Simulation summary

Q: What does PBE0 give for perovskite ScPrO3?
A: The ion-clamped dielectric constant is 4.25.

Task: estimate the r2SCAN with independent particles and r2SCAN's gap result for X2 phase Y2SiO5 (based on the r2SCAN crystal structure).
Answer: ion-clamped dielectric constant 3.35
Measurements on it find an electronic permittivity of 3.11 (least principal value, infrared generalized ellipsometry).

Task: estimate the PBE0 result for the barium terbium niobium oxide Ba2TbNbO6 (space group I4/m).
Answer: ion-clamped dielectric constant 4.20

Task: estimate the HSE06 hybrid DFT result for CsCl-type TlBr (at the r2SCAN+rVV10 geometry) (remark: on the structure from r²SCAN+rVV10).
Answer: ion-clamped dielectric constant 5.53
As measured, it has an electronic permittivity of 5.4 (square of refractive index).

Q: What does PBE0 give for rock-salt CaO (space group Fm-3m)?
A: The ion-clamped dielectric constant is 3.32.
In the lab, CaO (Fm-3m) shows an electronic permittivity of 3.28 (square of refractive index, labelled sodium D line).

Q: What does r2SCAN0 give for cubic perovskite ZrBaO3?
A: The ion-clamped dielectric constant is 4.04.
In experiments on ZrBaO3 (Pm-3m), the electronic permittivity is 4.

Task: estimate the PBE0 result for malayaite (SnCaSiO5).
Answer: ion-clamped dielectric constant 3.08

Task: estimate the r2SCAN meta-GGA result for fluorite CdF2.
Answer: ion-clamped dielectric constant 2.65
In the lab, it shows an electronic permittivity of 2.4 (fluorite).